Calculations on AlGa$_2$AsSb$_2$ (P3m1) (+1.5% [0001] uniaxial strain) with HSE06 hybrid DFT (remark: without LO-TO splitting) yield a highest phonon wavenumber at q = 0 (without LO–TO splitting) of 330 1/cm.
With rMS-RPBEl, we obtain for AlB2-type TaB$_2$ (-3% strain along [11-20], no Poisson relaxation) a mean density of states in a window of roughly ±0.2 eV centred on E$_F$ of 0.326 states/eV per atom, an average v$_F$ of 8.992 10⁵ m/s, an elastic strain energy of 17.61 meV atom⁻¹ and a tension-positive uniaxial stress of -21.16 GPa.
With DFT-LDA, we obtain for CrGe$_2$ (I4/mmm) a calculated E$_{gap}$ of 0.0 eV.
Calculations on AuSrSb (P-6m2) with r2SCAN meta-GGA yield a min. optical phonon freq. at Γ (imag. as negative) of 30.31 1/cm.
Calculations on SnSi$_4$Ge$_2$C$_3$ (Cm) with GGA-PBEsol yield a heat of formation of 0.3 eV per atom.
With r2SCAN meta-GGA, we obtain for FrCdCl3 (Pm-3m) (+1.5% shear strain between [110] and [001]) an elastic strain energy of 0.335 meV atom⁻¹ and a tangential stress of 0.243 GPa.
Calculations on wurtzite MgTe (P6$_3$mc) with HSE06 hybrid DFT (remark: doubtful: it includes the strain energy of another functional's geometry) yield an E − E$_{ZB}$ of -1.43 meV atom⁻¹.
With HSE06 hybrid DFT, we obtain for Ta$_3$NaK$_2$O$_9$ (P-3m1) a calculated E$_{gap}$ of 3.6 eV.
Calculations on AlIn$_5$P$_4$As$_2$ (P3m1) (+1.6% isotropic strain within the (0001) plane) with DFT-LDA yield a calculated minimum direct energy gap of 0.189 eV.
With PET-OMat-S (machine-learned potential), we obtain for V$_4$Ge$_3$Sn (R3m) a heat of formation of 0.1 eV per atom.
Calculations on SnIrNiTi (I-4m2) with r2SCAN meta-GGA yield a cell volume per atom of 15 Å³/atom.
Calculations on GeS$_2$ (I-42d) (under 2 GPa pressure) with r2SCAN meta-GGA yield a dilatation ΔV/V of -7.459 %.
Calculations on PbCdF$_6$ (R-3) with GGA-PBEsol yield a min. optical phonon freq. at Γ (imag. as negative) of 92.38 1/cm, a mean electronic dielectric constant ε$_∞$ of 2.713, a n$_∞$ (orientational average) of 1.647 and a birefringence n$_∥$ − n$_⊥$ relative to the optic axis of 0.033.
When unstrained IrTi3 (Pm-3n) is measured, the volume is 15.64 Å³/atom (diffraction). Calculations on A15 IrTi$_3$ (+3.6% isotropic strain within the (001) plane) with SevenNet-l3i5 (machine-learned potential) yield a cell volume per atom of 16 Å³/atom.
With r2SCAN meta-GGA, we obtain for In$_2$HgSrGe (I4mm) a ρ of 7.377 g/cc, a mean NN distance of 2.913 Å, a cell length a of 4.764 Å, a c of 11.71 Å and an average nearest-neighbor distance at the 5-coordinate Hg site of 2.842 Å.
Calculations on MgSrBa$_2$ (P4/mmm) (lattice parameters set to Ba$_2$SrZn values) with r2SCAN meta-GGA yield a mean NN distance of 3.787 Å and an average nearest-neighbor distance at the 8-coordinate Mg site of 3.654 Å.